Simulation summary

compound & symmetry & system & experiment & theory & remark & computed band gap [eV] \\
\hline
AgCo & - & (11-20) film, around 8 Å thick, {110} surface in the parent cubic setting, substitutional Ru on the outermost Ag sites & - & DFT-LDA & - & 0.00 \\
Hf3SnO8 & C2/m & - & - & HSEsol & - & 4.14 \\
Ta & Im-3m & (111) surface, 10.4 Å film & bulk Ta (Im-3m): band gap 0 eV (a metal, no gap) & GGA-PBE & - & 0.00 \\
chalcopyrite AgAlSe2 & - & - & band gap 2.55 eV & r2SCAN meta-GGA & - & 1.71 \\
Al2As2GaP(11-20) & P3m1 & 4.0 Å thick layer & - & HSE06@PBE & - & 2.61 \\
monoclinic Ge2In2O7(110) & - & 15.9 Å thick layer & bulk Ge2In2O7 (C2/m): band gap 4.43 eV & DFT-LDA & - & 1.22 \\
AlGa3SeS3 & P3m1 & - & - & r2SCANh & - & 2.22 \\
Sb2SnTe4 & R-3m & sheet, 1-layer slab & - & HSEsol & - & 0.81 \\
AsLiMn & P4/nmm & - & - & GGA-PBEsol & not the ground state & 0.00 \\
GeO4Si(110) & I4_1md & 4.3 Å thick layer & - & HSE06@PBE & - & 4.99 \\
antifluorite Rb2S(111) & - & 9.0 Å thick layer & - & GGA-PBE & - & 1.71 \\
Au2MgS4Si & Pmn2_1 & sheet, number of layers: 2 & - & optB86b-vdW & - & 1.75 \\
Hg4ZnTe5 & P1 & - & - & mBJ & - & 0.39 \\
beta-Ge3N4(0001) & - & 7.7 Å thick layer & - & GGA-PBE & - & 0.86 \\
O4ScTa(100) & I-4m2 & 3.9 Å thick layer & - & HSE06 hybrid DFT & - & 5.81 \\
CdSSeZn(11-20) & P3m1 & 6.1 Å thick layer & Cd0.5Zn0.5S0.5Se0.5 (wurtzite, P63mc): band gap 2.43 eV (film, 300 K, optical transmission) & HSE06@PBE & - & 2.85 \\
Ge4SSeSn2Te4 & Pm & - & - & PW91 & - & 0.54 \\
3R-WS2 & R3m & sheet, 3 layers & WS2 (R3m): optical gap 2.0 eV (nanostructure, 1 layer, 295 K, photoluminescence) & DFT-LDA & - & 1.11 \\
NZr & P6_3/mmc & - & NZr (NaCl type, Fm-3m): band gap 0 eV (a metal, no gap) & GGA-PBEsol & - & 0.00 \\
Ag3Au & - & (0001) film, around 9 angstroms thick, outermost silver swapped out for platinum & - & GGA-PBE & - & 0.00 \\
SSe3Sn2 & Cm & sheet, 1-layer slab & - & HSE06@PBE & - & 1.51 \\
GaAl2Sb3 & P3m1 & - & - & DFT-LDA & - & 0.29 \\
TiIrSi2 & P21/m & (010) surface, 4.0 Å film & - & r2SCAN meta-GGA & - & 0.00 \\
Nb2CO2Se & P21 & (100) surface, 16.3 Å film & - & HSE06@PBE & - & 1.31 \\
CdHgSeTe(11-20) & R3m & 8.9 Å thick layer & - & GGA-PBEsol & - & 0.81 \\
Al2S3 & R-3c & - & Al2S3 (α, P61): band gap 4.1 eV (300 K) & HSEsol & - & 3.32 \\
IrRu2(100) & Immm & 8.1 Å thick layer & - & GGA-PBE & - & 0.00 \\
1T-HfSe2 & P-3m1 & sheet, 3 layers & bulk HfSe2 (CdI2 type, P-3m1): band gap 1.13 eV (indirect, optical absorption) & PBE0@PBE & - & 1.81 \\
I2SSb2Se & Pmn2_1 & - & - & RPBE & - & 1.25 \\
GeNiTi half-Heusler & - & - & - & GW (G0W0 from PBE) & - & 0.94 \\
Al2Th(11-20) & P6/mmm & 11.0 Å thick layer & - & GGA-PBEsol & - & 0.00 \\
GeHf2N8Si3 & Pm & - & - & HSE06@PBE & - & 3.55 \\